SrCa3Te4 [Cmmm] by r2SCAN + SOC → undoped Seebeck coefficient (900 K) -237 μV/K
Ta2Pt3S8 [Pbam], 300 K by r2SCAN → frequency below which heat is carried in 100 nm grains (50%) 72 cm-1, frequency below which heat is carried in 100 nm grains (90%) 146 cm-1
Ag3BO3 [R-3c] by r2SCAN → highest polar longitudinal frequency 1289 cm-1
SrRuO3 [P21/m], at 300 K by r2SCAN → lattice thermal conductivity 8.7 W/(m K), isotopically pure lattice thermal conductivity 8.8 W/(m K), lattice thermal conductivity in 100 nm grains 5.9 W/(m K), lattice thermal diffusivity 3.5 mm²/s, isochoric heat capacity 2.50 MJ/(m³ K), heat capacity weighted anharmonic linewidth percent of frequency 1.3; vs measured: SrRuO3 (perovskite, Pnma): thermal conductivity = 5.97 W/(m K)
BaCa4Te5 [C2/m] by r2SCAN+rVV10 → mean phonon frequency (Ba) 92 cm-1, mean phonon frequency (Ca) 152 cm-1, mean phonon frequency (Te) 91 cm-1
RbSbS2 [P-1], positive charge carriers (holes) by r2SCAN + SOC → Seebeck coefficient at 900 K (doping 1e+18 per cm³) 809 μV/K, Seebeck coefficient at 900 K (doping 1e+19 per cm³) 611 μV/K, Seebeck coefficient at 900 K (doping 1e+20 per cm³) 413 μV/K, Seebeck coefficient at 900 K (doping 1e+21 per cm³) 217 μV/K
AgCuAl2Te4 [I-42m], 300 K by r2SCAN+rVV10 → lattice thermal conductivity (a) 4.2 W/(m K), lattice thermal conductivity (b) 4.2 W/(m K), lattice thermal conductivity (c) 3.0 W/(m K)
ThRu [Cmcm] by PBEsol + SOC → resistivity at 300 K (a) 26 μΩ cm, resistivity at 300 K (b) 87 μΩ cm, resistivity at 300 K (c) 25 μΩ cm
CdIn2Se4 [I-42m], 300 K by r2SCAN+rVV10 → frequency below which heat is carried (50%) 34 cm-1, frequency below which heat is carried (90%) 66 cm-1
MgGaN [P4/nmm], 300 K by r2SCAN (remark: metallic, and in good metals electrons carry most of the heat; the lattice part leaves out scattering by electrons, so may be too high) → lattice thermal conductivity within one 100 nm grain (a) 7.8 W/(m K), lattice thermal conductivity within one 100 nm grain (b) 7.8 W/(m K), lattice thermal conductivity within one 100 nm grain (c) 5.1 W/(m K)
stannite Cu2BeSnS4, electron transport by r2SCAN + SOC (remark: The undoped crystal's own electrons and holes change the coefficient by 10 μV/K or more up to 10¹⁸ per cm³ at 600 K and up to 10¹⁹ at 900 K, and the second set's often at heavier doping and lower temperature too. Those values hang on the gap, and on giving electrons and holes the same relaxation time. r2SCAN usually makes a gap too narrow. HSE06 gives these bands a gap of 1.16 eV) → highest power factor over relaxation time (300 K) 7.6 ×10¹⁰ W/(m K² s), highest power factor over relaxation time (600 K) 21 ×10¹⁰ W/(m K² s), highest power factor over relaxation time (900 K) 36 ×10¹⁰ W/(m K² s)
KAsOF4 [P2_1/c], positive charge carriers (holes) by HSE06 + SOC (remark: The holes are so heavy that they may hop rather than move in bands, which the calculation assumes) → Seebeck coefficient at 600 K (doping 1e+18 per cm³) 816 μV/K, Seebeck coefficient at 600 K (doping 1e+19 per cm³) 617 μV/K, Seebeck coefficient at 600 K (doping 1e+20 per cm³) 419 μV/K, Seebeck coefficient at 600 K (doping 1e+21 per cm³) 221 μV/K
InTe [P-6m2], 300 K by r2SCAN+rVV10 → lattice thermal conductivity 5.1 W/(m K), isotopically pure lattice thermal conductivity 5.2 W/(m K), lattice thermal conductivity in 100 nm grains 2.7 W/(m K), lattice thermal diffusivity 4.5 mm²/s, isochoric heat capacity 1.13 MJ/(m³ K), heat capacity weighted anharmonic linewidth percent of frequency 1.1; vs measured: InTe (I4/mcm): thermal conductivity = 1 W/(m K) (300 K)
Ba2Cu2ThS5 [C2/m] by r2SCAN → volume 24.0 Å³ per atom; vs measured: volume = 23.49 Å³/atom (100 K, diffraction)
BaY2Te4 [Pnma], at 600 K by r2SCAN+rVV10 → frequency below which heat is carried in 100 nm grains (50%) 40 cm-1, frequency below which heat is carried in 100 nm grains (90%) 92 cm-1
pseudocubic Si3P4 [P-43m], positive charge carriers (holes) by r2SCAN + SOC (remark: The undoped crystal's own electrons and holes change the coefficient by 10 μV/K or more up to 10¹⁸ per cm³ at 600 K and up to 10¹⁹ at 900 K, and the second set's often at heavier doping and lower temperature too. Those values hang on the gap, and on giving electrons and holes the same relaxation time. r2SCAN usually makes a gap too narrow. HSE06 gives these bands a gap of 1.02 eV) → Seebeck coefficient at 900 K (doping 1e+18 per cm³) 83 μV/K, Seebeck coefficient at 900 K (doping 1e+19 per cm³) 379 μV/K, Seebeck coefficient at 900 K (doping 1e+20 per cm³) 385 μV/K, Seebeck coefficient at 900 K (doping 1e+21 per cm³) 201 μV/K
tetragonal PrVO4 [I4_1/amd] by r2SCAN → static dielectric constant 10.5
CuPt-ordered GaAlAs2 [R3m], at 600 K by r2SCAN → frequency below which heat is carried (50%) 64 cm-1, frequency below which heat is carried (90%) 123 cm-1
SrCaAl2Si2N6 [P1] by HSE06 → electronic permittivity 4.34, refractive index 2.08, birefringence 0.052, reflectance below the gap 0.123, electronic polarisability 18.1 Å³ per formula unit
RhPSe [P213] by r2SCAN (remark: without LO-TO splitting) → highest zone-center phonon 395 cm⁻¹
SeO2 [Cc] by r2SCAN and r2SCAN+rVV10 → largest Pockels coefficient 13.2 pm/V, largest n3r 96.6 pm/V, largest n3r over the permittivity along the field 10.6 pm/V
Mn2CrSe6 [C2/m], 600 K by r2SCAN+rVV10 (remark: metallic, and in good metals electrons carry most of the heat; the lattice part leaves out scattering by electrons, so may be too high) → lattice thermal conductivity within one 100 nm grain (a) 2.8 W/(m K), lattice thermal conductivity within one 100 nm grain (b) 6.5 W/(m K), lattice thermal conductivity within one 100 nm grain (c) 2.4 W/(m K)
MgCr2O4 [Fd-3m] by r2SCAN+U → rms displacement along one axis at 0 K (Mg) 0.048 Å, rms displacement along one axis at 0 K (Cr) 0.035 Å, rms displacement along one axis at 0 K (O) 0.050 Å
Y3RhIn5 [P-62m] by r2SCAN → plasma energy (a) 3.2 eV, plasma energy (c) 2.8 eV